DFT results

| Crystal | Space group | Case | measured | Theory | Remark | Result |
|---|---|---|---|---|---|---|
| HfWO₄(001) | P2₁, #4 | 10.4 Å thick | - | PBE | - | mean distance to the nearest neighbour 2.023 Å; distance between the film's outermost nuclei 9.477 Å; shortest distance between two atoms 1.927 Å |
| gamma-CuI(110) | - | 10.5 Å thick | bulk CuI (F-43m): band gap = 2.95 eV (298 K) | optB88-vdW | - | theoretical smallest direct gap 1.720 eV |
| L10 AuAg(110) | - | 10.3 Å thick | - | PBE | - | density of states within about 0.2 eV of the Fermi level 0.296 states/eV per atom |
| cubic Mg₂Ge | - | - | shear modulus = 46.9 GPa (single crystal, isotropic average of measured single-crystal elastic constants), C11 = 117.9 GPa (sound velocities), C12 = 23 GPa (sound velocities), C44 = 46.5 GPa | PET-MAD-S 1.6 (machine-learned potential) | - | shear modulus (Hill average) 45.74 GPa; Young's modulus (Hill average) 107.4 GPa; elastic constant C11 119.2 GPa; elastic constant C12 22.90 GPa; elastic constant C44 44.18 GPa; Poisson's ratio (Hill average) 0.174 |
| SnSi₃ | R3m, #160 | Si-site Bi (BiSi) (next to 4 Si), 16.7% Bi-doped | - | PBEsol | doubtful | net spin moment of the cell 0.215 μB; largest spin moment on one atom 0.030 μB |
| KAg3Se2 | C2/m | neutral Ag vacancy (next to 6 Ag and 3 Se), 36-atom cell, from the pure elements | - | rSCAN | doubtful: it includes the strain energy of another functional's geometry | formation energy 0.73 eV |
| CdMgO₂ | P3m1, #156 | Mg-site Ga (GaMg), site fraction 1/9 | - | PBE | - | lattice constant a 3.429 Å; lattice constant c 5.727 Å; mean distance from the doped site to its 4 nearest neighbours 1.929 Å; change in volume per atom 0.253 % |
| BiSb₃S₃Te₃ | Cm, #8 | two-dimensional crystal, number of layers: 2 | - | HSE06@PBE | doubtful: the step to a band edge, which was taken from another method's bands, may not hold here | ionization energy 5.93 eV |
| RbC₈(101̄0) | P6/mmm, #191 | 8.5 Å thick | - | LDA | - | work function 3.33 eV |
| SnSi₂Ge₃(100) | I4̄m2, #119 | H-terminated 6.1 Å slab | - | LDA | - | theoretical smallest direct gap 1.081 eV |
| CuPt-type InAlP₂ | - | In-site Pb (PbIn), site fraction 1/7 | - | SevenNet-0 (machine-learned potential) | - | substitution energy 1.18 eV |
| anatase-type ZrO₂(110) | - | 4.2 Å thick | bulk ZrO2 (phase not stated): band gap = 5.8 eV | HSE06@PBE | - | theoretical band gap 4.73 eV |
| In₂VPO₈ | Amm2, #38 | - | - | CHGNet 0.3.0 (machine-learned potential) | - | bulk modulus 65 GPa |
| FeNiB₂ | Amm2, #38 | Fe-site Co (CoFe), 25% Co-doped | - | PBEsol | - | density of states within about 0.4 eV of the Fermi level 0.473 states/eV per atom; spin polarisation near the Fermi level -4.63 %; net spin moment of the cell 2.613 μB; largest spin moment on one atom 1.009 μB |
| L21 LuAu₂In | - | In-site Al (AlIn), site fraction 1/8 | - | AM05 | doubtful: it includes the strain energy of another functional's geometry | substitution energy -0.23 eV |
| TiO₂(101̄1) | P6₂22, #180 | 7.8 Å thick | - | PBEsol | - | mean distance to the nearest neighbour 1.809 Å; distance between the film's outermost nuclei 5.214 Å; shortest distance between two atoms 1.797 Å |
| WMoTe₄ | - | Te-site Br (BrTe) (next to 2 Mo and 1 W) in a sheet, 4.17% Br-doped | - | PBEsol | - | work function 3.68 eV |
| alpha-MgCl₂ | R3̄m, #166 | two-dimensional crystal, number of layers: 2 | - | LDA | - | cleavage energy 0.17 J/m2 |
| Ga₂Al₃Sb₅(100) | Imm2, #44 | 6.5 Å thick | - | r2SCAN | - | ionization energy 5.01 eV |
| Fe₂CoNi | P4/mmm, #123 | - | - | PBEsol | - | density of states within about 0.2 eV of the Fermi level 1.169 states/eV per atom; mean Fermi velocity 2.490 10⁵ m/s; spin polarisation near the Fermi level -74.68 %; largest spin moment on one atom 2.714 μB |
| BN | P-6m2 | sheet, 1 layer | BN (P-6m2): optical gap = 5.83 eV (film, 1 layer, UV-vis absorption) | non-SCC DFTB+LJ (tight binding) | - | theoretical band gap 3.94 eV |
| ZrPtSi2 | Pmn21 | (100) surface, 4.1 Å film | - | PET-OMAD-S (machine-learned potential) | - | surface energy 1.44 J/m2 |
| Mo2S3Se | Cm | sheet, 2 layers | - | rev-vdW-DF2 | doubtful | electron affinity 4.12 eV |
| CdZnSe₂(112̄0) | P3m1, #156 | 6.2 Å thick | - | PET-MAD-S 1.6 (machine-learned potential) | - | surface energy 0.35 J/m2 |
| Ga₄AlP₅(112̄0) | R3m, #160 | 7.7 Å thick | - | LDA | - | ionization energy 5.45 eV |
| MgS | P6₃mc, #186 | neutral missing Mg atom (VMg) (site 2 of 4), 48-atom cell, Mg-rich growth conditions | - | MACE-MPA-0+D3(BJ) (machine-learned potential) | - | formation energy 5.98 eV |
| D022 TiAl₃(100) | - | 5.7 Å thick | - | LDA | - | density of states within about 0.2 eV of the Fermi level 0.885 states/eV per atom |
| Heusler MnNi2Sn | Fm-3m | (110) surface, 6.3 Å film | - | PBEsol | - | surface energy 1.51 J/m2 |
| SnO | Pmn2₁, #31 | two-dimensional crystal, 1 ML | - | rVV10 | - | cleavage energy 0.40 J/m2 |
| Bi₃SbI₁₂ | R3, #146 | - | - | PBE+D3(BJ) | - | energy of mixing from BiI3 and SbI3 in the R-3 structure 0.342 meV/atom |
| Ga3Al2P4As | Cm | - | - | PBE | - | hole mass (harmonic mean over directions) 0.274 m_e |
| Bi₂Sb₂SeTe₅ | - | Te-site I (ITe) (next to 1 Bi and 2 Sb) in a sheet, 20% I-doped | - | PBEsol | doubtful | work function 4.49 eV |